Simulation summary

| crystal | space group | case | observed | theory | calculated E_g [eV] |
|---|---|---|---|---|---|
| ferroelectric orthorhombic zirconium oxide | - | - | ZrO2 (phase not stated): band gap 5.8 eV | DFT-r2SCAN | 4.42 |
| SnGe3Se4 | Pm | +2% strain applied along the [100] axis | - | HSE06@PBE | 1.12 |
| CdI2-type iron dibromide | - | -1% strain applied along the [11-20] axis | - | r2SCAN+rVV10 | 0.00 |
| LaCuOS | P4/nmm | +2% biaxial strain in the (001) plane | unstrained LaCuOS (P4/nmm): band gap 3.1 eV | DFT-HSE06 | 2.85 |
| ZnN2 | I4/mmm | - | - | DFT-r2SCAN | 0.00 |
| SnSi2O6 | C2 | - | - | HSE06@PBE | 5.35 |
| rock-salt zirconium(III) nitride | - | - | band gap 0 eV (NaCl type, a metal, no gap) | LDA (VWN) | 0.00 |
| LaScTiBiO6 | Pm | - | - | RPBE | 0.00 |